1. B2 CoAl: SCAN (remark: doubtful: the average over energy may be far from the value at the Fermi level itself, and can even change the other way) density of states within about 0.2 eV of the Fermi energy 0.409 states/eV per atom
2. Na3Cl2Br (space group Immm): PBE computed minimum direct energy gap 4.429 eV
3. LuOs2Si2 (lutetium osmium silicide) (space group I4/mmm): r2SCAN cell parameter a 4.153 angstrom, unit-cell edge length c 9.470 angstrom, density ρ 12.43 g cm⁻³, mean nearest-neighbour distance 2.532 angstrom, min. Si–1NN distance 2.378 angstrom, longest center-to-vertex distance in the Si coordination polyhedron 2.418 angstrom; vs measured: a = 4.12, c = 9.573 Å
4. ordered Sn0.25Ge0.75 (space group R3m), uniaxial strain ∥ [0001]: +1%: PBEsol density of states within about 0.2 eV of the Fermi energy 0.070 states/eV per atom, strain energy per atom 0.816 meV/atom, uniaxial stress (tension positive) 1.085 GPa